Simulation summary

| Formula | Symmetry | Case | Theory | Remark | top zone-centre optical mode [cm⁻¹] | measured |
|---|---|---|---|---|---|---|
| GaB<sub>2</sub>As<sub>3</sub> | Imm2 | under biaxial strain of +0.5% in the (001) plane | GGA-PBE | without LO-TO splitting | 621 | - |
| trigonal tellurium | P3<sub>2</sub>21 | under uniaxial strain of -0.8% in the [11-20] direction | PBE+D3(BJ) | without LO-TO splitting | 127 | unstrained Te (crystalline tellurium (helical chains), P3121): highest zone-centre phonon = 144 cm⁻¹ (Raman spectroscopy) |
| LiMg2Pt | Fm-3m | +0.5% biaxial strain in the (001) plane | PET-OMAD-S (machine-learned potential) | without LO-TO splitting | 357 | - |
| Ni<sub>2</sub>Zn<sub>2</sub>SbAs | P4mm | under uniaxial strain of -1% in the [001] direction | GGA-PBEsol | without LO-TO splitting | 240 | - |
| TiVGe<sub>2</sub> | Pmm2 | - | GGA-PBE | without LO-TO splitting | 332 | - |
| Zn5S3Te2 | R3m | - | PET-OMat-S (machine-learned potential) | without LO-TO splitting | 311 | - |
| fluorite-type CoSi2 | Fm-3m | - | rSCAN | without LO-TO splitting | 348 | - |
| beta-nickel monoaluminide | - | - | r²SCAN+rVV10 | without LO-TO splitting | 314 | - |
| MgZnO2 | R-3m | -1.5% uniaxial strain along [0001] | r2SCAN meta-GGA | without LO-TO splitting | 563 | - |
| Co<sub>4</sub>Al<sub>3</sub>Fe | P4/mmm | - | MACE-MPA-0 (machine-learned potential) | without LO-TO splitting | 353 | - |
| WZrS<sub>4</sub> | I-4 | - | MACE-MPA-0 (machine-learned potential) | without LO-TO splitting | 376 | - |
| Ge<sub>2</sub>CO<sub>2</sub> | I-4m2 | under biaxial strain of +0.5% in the (001) plane | SevenNet-l3i5+D3(BJ) (machine-learned potential) | doubtful: it relaxed to a cell whose proportions differ from the given one's by over 8%; without LO-TO splitting | 687 | - |
| Al4AsP3 | P-43m | +0.75% biaxial strain in the (111) plane | GGA-PBEsol | without LO-TO splitting | 420 | - |
| MgZnSn<sub>2</sub>O<sub>6</sub> | R3 | - | MACE-MPA-0+D3(BJ) (machine-learned potential) | without LO-TO splitting | 613 | - |
| MoVSi<sub>2</sub> | Cmmm | - | PET-OMat-S (machine-learned potential) | without LO-TO splitting | 404 | - |
| Zn<sub>4</sub>SeO<sub>7</sub> | F-43m | - | DFT-LDA | without LO-TO splitting | 677 | - |
| Ag<sub>2</sub>PdO<sub>2</sub> | Immm | under an applied pressure of 2 GPa | GGA-PBE | without LO-TO splitting | 451 | - |
| indium monosulfide | - | 2D form | GGA-PBE | without LO-TO splitting | 284 | - |
| TlNaF<sub>2</sub> | R-3m | - | SevenNet-0+D3(BJ) (machine-learned potential) | without LO-TO splitting | 266 | - |
| TiSiC<sub>2</sub> | Cm | - | GGA-PBE | without LO-TO splitting | 827 | - |
| YSc<sub>2</sub>In<sub>2</sub>N<sub>5</sub> | R-3m | - | GGA-PBEsol | without LO-TO splitting | 600 | - |
| potassium dichloroargentate | P4/mmm | - | GGA-PBEsol | without LO-TO splitting | 253 | - |
| cristobalite-like boron arsenate | - | - | CHGNet 0.3.0 (machine-learned potential) | without LO-TO splitting | 873 | - |
| NaLiTa<sub>2</sub>O<sub>6</sub> | Pmm2 | - | SevenNet-0+D3(BJ) (machine-learned potential) | without LO-TO splitting | 865 | - |
| BiSbS3 | R3m | on the lattice of BiSbSe3 | PBE+D3 | without LO-TO splitting | 243 | - |
| Sr<sub>3</sub>Nb<sub>2</sub>ZrO<sub>9</sub> | P-3m1 | - | SevenNet-l3i5 (machine-learned potential) | without LO-TO splitting | 729 | - |
| molybdenum phosphide | P-6m2 | - | PET-OMat-S (machine-learned potential) | without LO-TO splitting | 402 | highest zone-centre phonon = 409 cm⁻¹ (single crystal, Raman at room temperature) |
| TaTiIr<sub>2</sub> | P4/mmm | - | GGA-PBEsol | without LO-TO splitting | 289 | - |
| Ga<sub>3</sub>PAs<sub>2</sub> | Imm2 | - | GGA-PBE | without LO-TO splitting | 340 | - |
| ZrPt2Se6 | P-3m1 | - | GFN1-xTB (tight binding) | doubtful: it relaxed to a cell whose proportions differ from the given one's by over 8%; without LO-TO splitting | 216 | - |
| ordered CdS<sub>0.5</sub>Se<sub>0.5</sub> | P3m1 | under biaxial strain of +1.5% in the (11-20) plane | MACE-MPA-0 (machine-learned potential) | without LO-TO splitting | 233 | - |
| FePt2 | I4/mmm | on the lattice of FeNi2 | r2SCAN meta-GGA | doubtful; without LO-TO splitting | 434 | - |